* cubic GaB<sub>3</sub>P<sub>4</sub> [P-43m, #215], P-42m-type ordering: GFN1-xTB (tight binding) mean atomic volume 15 Å³ per atom
* monoclinic Hf<sub>3</sub>Ti<sub>2</sub>N<sub>5</sub> [C2/m, #12], +0.75% (100) biaxial strain: GGA-PBE mean atomic volume 11 Å³ per atom
* zinc-blende SiGe [F-43m, #216]: GW (G₀W₀@LDA) theoretical minimum direct energy gap 1.866 eV
* trigonal TiMoS<sub>2</sub>Se<sub>2</sub> [P3m1, #156], +4.5% (0001) biaxial strain: r2SCAN+rVV10 theoretical VBM–CBM gap 0.0 eV
* fcc Mo: r2SCAN meta-GGA mean atomic volume 16 Å³ per atom [expt.: Mo (Im-3m): volume = 15.59 Å³/atom (diffraction)]
* hexagonal InB<sub>5</sub>N<sub>6</sub> [P-62m, #189]: rev-vdW-DF2 (remark: doubtful) hole effective mass m<sub>h</sub>* harmonically averaged over directions 0.756 m_0
* spinel ZnIn2O4 [Fd-3m], +2.4% uniaxial strain along [001]: GGA-PBE ρ 6.378 g/cm³, nearest-neighbor distance averaged over all atoms 2.104 Å, minimum first-shell coordination distance d<sub>min</sub> of Zn 2.065 Å, maximum first-shell bond length around zinc 2.065 Å, average transverse strain -0.814 %
* ZnSnO3 [R3m], +2.4% biaxial strain in the (0001) plane: PET-MAD-S 1.6+D3(BJ) (machine-learned potential) strain energy 9.649 meV per atom, half-trace of the in-plane stress tensor (compression negative) 5.616 GPa
* TiF2Br2 [Cmmm], +1.6% biaxial strain in the (010) plane: MACE-MPA-0+D3(BJ) (machine-learned potential) softest optical mode frequency at q = 0 (negative if unstable) -29.41 1/cm
* tetragonal LaZnSbO [P4/nmm, #129]: r2SCAN meta-GGA ΔH<sub>f</sub> -1.9 eV atom⁻¹
* monoclinic InGa<sub>2</sub>AlP<sub>4</sub> [Cm, #8]: DFT-LDA ΔH<sub>f</sub> -0.4 eV atom⁻¹
* IrNiSi2 [Pmn21]: r2SCAN meta-GGA (remark: doubtful: it includes the strain energy of another functional's geometry) ΔH<sub>f</sub> -0.6 eV atom⁻¹
* monoclinic MgZn<sub>2</sub>O<sub>3</sub> [Cc, #9]: rigid-ion Morse (force field) mean atomic volume 12 Å³ per atom
* SnO, freestanding sheet, with the lattice vectors of CdO: GGA-PBE IP 5.3 eV
* tetragonal Li<sub>2</sub>TaNbS<sub>6</sub> [P4/m, #83], under an applied pressure of 6 GPa: GGA-PBEsol density of states within about 0.2 eV of the Fermi energy 0.218 states/eV per atom
* orthorhombic HfGeO<sub>4</sub> [Cmmm, #65], applied [001]–[100] shear of +1.8%: BLYP (remark: without LO-TO splitting) top zone-centre optical mode 757 1/cm
* Ca2ZrRuO6 [Fm-3m]: GGA-PBEsol density of states within about 0.2 eV of the Fermi energy 0.274 states/eV per atom, spin polarisation near the Fermi level -66.53 %, highest spin magnetic moment among all atomic sites 1.390 μ_B
* HfZrSe4 [P-4m2]: GW (G₀W₀@PBE) theoretical minimum direct energy gap 0.787 eV
* RuNiSi [F-43m]: r2SCAN meta-GGA polycrystalline P-wave velocity 5.322 km/s, transverse sound velocity v<sub>t</sub> of the polycrystalline aggregate 0.899 km/s, Debye temperature from elastic constants 128.1 K
* orthorhombic TiMo<sub>3</sub> [Cmmm, #65]: GGA-PBEsol mean atomic volume 15 Å³ per atom
* trigonal Zn<sub>2</sub>NCl [P3m1, #156], +2% (0001) biaxial strain: DFT-LDA strain energy 8.300 meV per atom, half-trace of the in-plane stress tensor (compression negative) 4.078 GPa
* trigonal Sn<sub>4</sub>C<sub>3</sub>Ge [P3m1, #156], under an applied pressure of 4 GPa: rev-vdW-DF2 mean atomic volume 18 Å³ per atom
* NdTiO2S [P4/mmm]: MACE-MPA-0 (machine-learned potential) bulk modulus K 144 GPa
* FePtNi [P3m1]: GGA-PBE mean atomic volume 13 Å³ per atom